When LiClO2 (P42/ncm) is calculated with r²SCAN+rVV10, the volume is 13.7 Å³/atom. As measured, it has a volume of 14.35 Å³/atom (293 K, diffraction).
We ran r²SCAN+rVV10 on the (0001) surface of Na2Ce2RhAs3 (P63/mmc) and found that its surface energy is 0.30 J/m2.
We ran DFT-r2SCAN on ThTe (Fm-3m) and found that its volume is 31.6 Å³/atom. Experimentally, ThTe (Pm-3m) has a volume of 28.27 Å³/atom (diffraction).
When tetragonal SrAgBi (P4/nmm) is calculated with DFT-r2SCAN, the net magnetic moment is 0.00 μB/atom.
We ran DFT-r2SCAN on tetragonal Pd$_6$As$_2$P (I4/mmm) and found that its volume is 15.8 Å³/atom.
We ran DFT-r2SCAN on tetragonal BaLu$_3$Ir$_4$ (P4/mmm) and found that its formation energy is -0.69 eV/atom.
When orthorhombic LuB (Cmcm) is calculated with DFT-PBE, the net magnetic moment is 0.00 μB/atom.
We ran r²SCAN+rVV10 on tetragonal Ba$_2$HfSe$_4$ (I4/mmm) and found that its net magnetic moment is 0.00 μB/atom.
We ran DFT-r2SCAN on Ag2HgI4 (I-4) and found that its net magnetic moment is 0.00 μB/atom.
We ran our DFT code (r²SCAN-D4) on ATO-framework SiO$_2$ at T = 360 K and P = 6 bar (Xe/Kr mixture with 20% Xe, desorption pressure 0.02 bar) and found that its share released is 94.4 %.
When tetragonal ordered Ta$_2$Se$_{0.5}$S$_{0.5}$ (P4mm) is calculated with rev-vdW-DF2, the formation energy is -0.54 eV/atom.
When the (110) surface of YbRh (Pm-3m) is calculated with r²SCAN+rVV10, the work function is 3.58 eV.
We ran VASP (PBEsol with hybrid band edges) on zinc-doped GaP with a dopant concentration of 10^19.3 cm⁻³, grown at 1000 °C and anion share 0.48 and found that its log10 of the holes per cm³ is 19.24, its acceptor level is 0.0451 eV and its supersaturation is -0.196 eV.
When P/Ge(111) at +0.5% strain is calculated with VASP (PBE), the grafting energy is 0.844 eV per site, the ionisation potential is 5.32 eV and the electron affinity is 5.26 eV.
We ran GW (G0W0 from r²SCAN) on 2H-PbI$_2$ (start: r²SCAN) and found that its computed band gap is 3.46 eV. Experiment gives it a band gap of 2.57 eV (hexagonal).
When monoclinic AcCBr (C2/m) is calculated with optB86b-vdW, the exfoliation energy is 15.1 meV/Å².